Compound & Space group & Case & measured & Method & Remark & Result \\
\hline
WNb$_2$C$_2$ & R3m & - & - & DFT-HSE06 & - & formation energy -0.48 eV/atom \\
PtAgCu3 & R3m & - & - & vdW-DF-C09 & - & density of states within about 0.2 eV of the Fermi level 0.326 states/eV per atom \\
B$_2$PAs & P$\bar{4}$m2 & at 8 GPa & - & DFT (LDA) & - & calculated band gap 0.88 eV \\
Y$_3$S$_2$ & R$\bar{3}$m & - & - & PET-OMat-S (machine-learned potential) & - & volume 24.1 Å³/atom \\
CaMg7Se8 & F-43m & - & - & PBEsol+D3(BJ) & doubtful & hole mass (harmonic mean over directions) 2.463 m_e \\
Ti$_2$B & R3m & - & - & HSE12s & - & density of states within about 0.2 eV of the Fermi level 0.493 states/eV per atom \\
WMoBaK$_2$O$_8$ & R3m & - & - & DFT-HSE06 & doubtful: the cell and its end members may not have kept one structure & energy of mixing from K2BaMo2O8 and K2BaW2O8 in the R-3m structure 0.122 meV/atom \\
2H-WS$_2$ & - & -1.5% uniaxial strain along [1-100] & unstrained WS2 (P63/mmc): volume 17.68 Å³/atom (diffraction) & r²SCAN+D3(BJ) & - & volume 17.8 Å³/atom \\
TiCrSiC$_3$ & P3m1 & on the lattice of WTiSiC3 & - & DFT-r2SCAN & - & mean distance to the nearest neighbour 1.955 Å; mean distance from the Cr site to its 4 nearest neighbours 1.985 Å \\
LiNaSeO$_4$ & I$\bar{4}$ & - & - & DFT-r2SCAN & - & volume 14.7 Å³/atom \\
ordered Ta$_2$Si$_{0.75}$Ge$_{0.25}$ & P422 & - & - & DFT-r2SCAN & - & density 13.71 g/cm³; mean distance to the nearest neighbour 2.590 Å; lattice constant a 6.174 Å; lattice constant c 5.098 Å; mean distance from the Ge site to its 10 nearest neighbours 2.644 Å \\
NbTa$_4$VC$_6$ & P3m1 & - & - & PET-MAD-S 1.6 (machine-learned potential) & without LO-TO splitting & highest zone-center phonon frequency 641 cm-1 \\
InGeS3 & C2/m & -3% biaxial strain in the (001) plane, other dimensions held & - & r²SCAN+D3(BJ) & - & lowest optical phonon at the zone centre (negative if imaginary) 31.43 cm⁻¹ \\
Pt$_2$Te & P6$_3$/mmc & - & - & SOGGA & - & density of states within about 0.2 eV of the Fermi level 0.454 states/eV per atom \\
RuMgAs & P$\bar{6}$2m & - & - & optB88-vdW & - & volume 15.9 Å³/atom \\
BiGaMg$_2$O$_6$ & R3 & - & - & DFT-PBEsol & - & static dielectric constant 14.0 \\